Simulation summary

r2SCAN run on Pb2TiSnO6 (Pmm2) finished: average volume per atom = 13.2 A^3/atom
HSE06 run on Sr2LaRh (R3m, #160) (remark: doubtful: it includes the strain energy of another functional's geometry) finished: formation energy = -0.37 eV per atom
r2SCAN run on MgTeO4 (F-43m, #216) finished: median photon energy of the optical transitions = 9.579 eV
HSE06 run on In3AsSSe2(100) surface (Pmn21, #31), 4.1 Å film finished: computed energy gap = 2.81 eV
N12 run on KIBr2 (R-3m) finished: relative permittivity εr (electronic contribution, averaged over directions) = 2.812, zero-frequency electronic refractive index (directional average) = 1.677, Δn (ne − no) = 0.637
r2SCAN+SOC run on WTe2 (tungsten ditelluride) (Pnma, #62) (remark: doubtful: it includes the strain energy of another functional's geometry) finished: formation energy = -0.09 eV per atom [expt.: WTe2 (Pmn21): formation enthalpy -38 kJ/mol (single crystal, 298.15 K, fluorine combustion calorimetry)]
r2SCAN run on Y6PtZn5(010) surface (Cmmm, #65), 7.4 Å film finished: electronic density of states near the Fermi level (within about 0.2 eV) = 0.845 states/eV per atom
PBEsol+SOC run on YbCrO3 (ytterbium chromite) (Pnma, #62) (remark: 4f levels left out; 4f moments left out) finished: computed largest spacing between adjacent energy levels near the Fermi level = 1.046 eV, computed occupied-unoccupied gap = 1.046 eV
r2SCAN run on Ca2NbN3(110) surface (C2/c, #15), 10.8 Å film finished: computed Eg^dir = 1.385 eV
TPSS run on WAl5 (P6322, #182), point defect Nb_W, 1 in 6 (remark: doubtful: it includes the strain energy of another functional's geometry) finished: substitution energy E_sub = -0.61 eV
PBEsol run on Mn5O8 (R-3m, #166) finished: electronic density of states near the Fermi level (within about 0.4 eV) = 0.437 states/eV per atom, spin polarization around the Fermi energy = -54.01 %, maximum site-projected spin moment = 3.456 Bohr magnetons [expt.: Mn5O8 (C2/m): ordered moment 3.8 μB (for Mn, give or take 0.2, the largest of three sites, at 9 K, by neutron diffraction, on a powder)]
TPSSh run on RuAgBi2O6 (R3, #146), neutral point defect Va_O (site 1 of 2), 30-atom cell (remark: doubtful: the moment doesn't fit the electron count, so bands are partly filled on this k-mesh) finished: computed occupied-unoccupied gap = 0.000 eV, total magnetic moment per cell = 4 Bohr magnetons, maximum site-projected spin moment = 1.071 Bohr magnetons
PBEsol run on RbLiSnCl6 (P312, #149) (remark: doubtful) finished: direction-averaged hole mass mh (harmonic mean) = 5.478 m_e
mBJ run on CaZn7O8 (P3m1) finished: computed largest spacing between adjacent energy levels near the Fermi level = 2.930 eV, computed occupied-unoccupied gap = 2.930 eV
HSE06 run on Cs2AgAuF6 (I4/mmm, #139) finished: direction-averaged hole mass mh (harmonic mean) = 1.583 m_e
HSE06 run on Mo3VS6Se2 (P-6m2, #187), neutral point defect Mo_S (site 2 of 3), 36-atom cell finished: computed largest spacing between adjacent energy levels near the Fermi level = 0.362 eV, computed occupied-unoccupied gap = 0.362 eV, total magnetic moment per cell = 5 Bohr magnetons, maximum site-projected spin moment = 2.141 Bohr magnetons
r2SCAN run on ZnGaNO (Pmc21), (010) surface, 11.2 Å film finished: γ_surf = 1.52 J/m^2
LDA run on AgBSe2 (P-1, #2), sheet, 1 layer finished: direction-averaged hole mass mh (harmonic mean) = 1.889 m_e
MACE-MPA-0 (machine-learned potential) run on Ca3La3Pd4 (C2, #5), point defect Pt_Pd (site 1 of 3), 1 in 12 finished: substitution energy E_sub = -0.71 eV
PBEsol run on Cs2FeNiC6N6 (Fm-3m, #225), neutral point defect Va_Cs, 32-atom cell finished: total magnetic moment per cell = 5 Bohr magnetons, maximum site-projected spin moment = 1.690 Bohr magnetons
HSE06+D3 run on Sb2S2Te (R-3m, #166), sheet, 1 layer finished: computed Eg^dir = 1.637 eV
ωB97X run on Ga7AlN8 (P3m1, #156), point defect Mg_Ga (site 2 of 7), 14.3% Mg (remark: doubtful: the moment doesn't fit the electron count, so bands are partly filled on this k-mesh) finished: computed largest spacing between adjacent energy levels near the Fermi level = 1.504 eV, computed occupied-unoccupied gap = 0.000 eV, total magnetic moment per cell = 0.625 Bohr magnetons, maximum site-projected spin moment = 0.568 Bohr magnetons
HSE06 run on YInSe3 (P21/m), (010) surface, 6.2 Å film finished: conduction band minimum below the vacuum level = 3.29 eV
HSE06 run on Sn4GeS4Se (Cm, #8), point defect Sb_Sn (site 1 of 4), 1 in 12 (remark: doubtful: it includes the strain energy of another functional's geometry) finished: substitution energy E_sub = 1.21 eV